DFT results

TaFePd6 (P4/mmm) was studied in r²SCAN, where its calculated density equals 12.28 g/cm3, its signed distance to the hull of all other phases (positive above) equals -15 meV atom⁻¹, its atomisation energy per atom equals 5.00 eV per atom and its DOS at the Fermi level equals 0.35 per eV per atom. Ba2CoReO6 (Fm-3m) was studied in r²SCANh, where its largest site-resolved magnetic moment equals 2.62 Bohr magnetons, its volume magnetization μ0M equals 0.00 T and its energy change from FM to the most stable non-FM ordering equals -23 meV per magnetic atom. 2H delafossite copper aluminum oxide was studied in r²SCAN, where its ΔHf equals -2.29 eV per atom. The (110) surface of CaMn2F6 (P42/mnm) was studied in r²SCAN+U, where its VBM depth below vacuum equals 6.17 eV. Within r²SCAN+U+rVV10, CdMn2I6 (P-31m) is found to have a ΔHf of -0.80 eV per atom. Within r²SCAN, the (10-12) surface of Hf2Ta2Al3 (P6/mmm) is found to have a γ_surf of 2.36 J m⁻². Within r²SCAN, AgAsO3 (R-3) is found to have an average volume per atom of 11.9 A^3/atom. Experiment gives AgAsO3 (Pca21) a volume of 13.57 Å³/atom (diffraction). MoO2 (molybdenum dioxide) (Pnma) was studied in r²SCAN+U, where its ΔHf equals -1.97 eV per atom. In experiments on MoO2 (P21/c), the formation enthalpy is -139.5 kcal/mol (298 K). Within r²SCAN+rVV10, Cu2HgSnTe2Se2 (C2) is found to have a calculated density of 6.62 g/cm3, a signed distance to the hull of all other phases (positive above) of 24 meV atom⁻¹ and an atomisation energy per atom of 3.07 eV per atom. NbFeB (P-62m) was studied in r²SCAN, where its largest site-resolved magnetic moment equals 1.82 Bohr magnetons, its volume magnetization μ0M equals 0.13 T, its Fermi-level spin polarization magnitude equals 28 % and its energy change from FM to the most stable non-FM ordering equals -128 meV per magnetic atom. Within r²SCAN, NiRhAl2 (Fm-3m) is found to have an average volume per atom of 12.6 A^3/atom. Within r²SCAN, the (0001) surface of ilmenite-type ZnGeO3 (R-3) is found to have a VBM depth below vacuum of 6.73 eV. A (10-11)-oriented surface of ZrCo6Ge6 (P6/mmm) (without spin polarization) was studied in r²SCAN, where its γ_surf equals 1.66 J m⁻². Within r²SCAN+U, CuV2O6 (copper metavanadate) (P-1) (remark: the magnetic order is undecided) is found to have a largest site-resolved magnetic moment of 0.71 Bohr magnetons, a volume magnetization μ0M of 0.11 T and an energy change from FM to the most stable non-FM ordering of 0.0 meV per magnetic atom. When CuV2O6 (P-1) is measured, the ordered moment is 0.72 μB (for Cu, assuming one of two possible magnetic structures, extrapolated to 0 K, by neutron diffraction, on a powder). Within r²SCAN, a (100)-oriented surface of NaH (sodium hydride) (Fm-3m) is found to have a γ_surf of 0.25 J m⁻². KIrO3 (Pm-3m) (u: 5.3, double counting: following, bands: r2scan, kelvin: 600) was studied in r²SCAN+DMFT at 600 K with U = 5.3 eV, where its percentage of magnetic-ion-derived states at the poorer edge of the DMFT gap Eg, reported as 0 if Eg is zero or set by a wide band equals 0.00 %.